compound	space group	system	functional	remark	volume [Å³ per atom]	expt.
tetragonal ordered CdS0.2Se0.8	I-4m2	-	PBEsol	-	27.4	-
tetragonal Mg2SiTe4	I-42m	-	LDA	-	32.5	-
rhombohedral ordered ZnS0.75Te0.25	R3m	-4.5% [0001] uniaxial strain	HSE06	-	21.6	-
hexagonal LiGeSb	P63mc	-	HISS	-	24.2	-
B2 CoAl	Pm-3m	+3% biaxial strain in the (111) plane	PBEsol	-	11.8	-
cubic Cu3AsS4	P-43m	-	HSE12	-	18.4	Cu3AsS4 (Pmn21): volume 18.46 Å³/atom (diffraction)
triclinic BiP3O4F4	P1	-	r²SCAN+D3(BJ)	-	15.4	-
BaFe2PAs	I4mm	-0.75% uniaxial strain along [100]	PET-OMat-S (machine-learned potential)	-	19.1	-
LiBF4	Cmcm	-	PET-MAD-S 1.6 (machine-learned potential)	-	10.2	LiBF4 (P3121): volume 12.67 Å³/atom (200 K, diffraction)
monoclinic AlGeTe3	C2/m	-	r²SCAN+rVV10	-	29.9	-
AuIn3As2Te2	P-4m2	at 4 GPa	r²SCAN+D4+SOC	-	28.6	-
orthorhombic CaAuP	Amm2	-	r2SCAN	-	21.0	CaAuP (P63/mmc): volume 20.47 Å³/atom (diffraction)
tetragonal ordered HgS0.25Se0.25Te0.5	I-42m	-	Stillinger-Weber (force field)	-	30.0	-
rhombohedral ordered Hg0.25Mg0.75S0.75Se0.25	R3m	-	PBEsol	-	24.1	-
BaZnCu2	C2/m	-	LDA	-	20.4	-
rhombohedral CSi7	R3	-	r2SCAN	-	15.9	-
wurtzite manganese(II) telluride	P63mc	-	HSE06	not the ground state	33.1	MnTe (P63/mmc): volume 25.70 Å³/atom (300 K, diffraction)
beta-Y2NCl3	-	-	LDA	-	20.7	volume 21.86 Å³/atom (diffraction)
monoclinic ScBiSe2Cl2	Cm	-	rVV10	-	28.2	-
CrN	P-62m	-	r²SCAN-L	-	9.0	CrN (Fm-3m): volume 8.92 Å³/atom (diffraction)
monoclinic K2CaMg2Te4	C2/m	-	LDA	-	32.1	-
GaAl2PAs2	P3m1	at 1 GPa	r2SCAN	-	21.7	-
tetragonal Ta8Si3C	P422	-	PBEsol	-	15.1	-
BN	F-43m	-	PBEsol0	-	5.8	volume 5.91 Å³/atom (diffraction)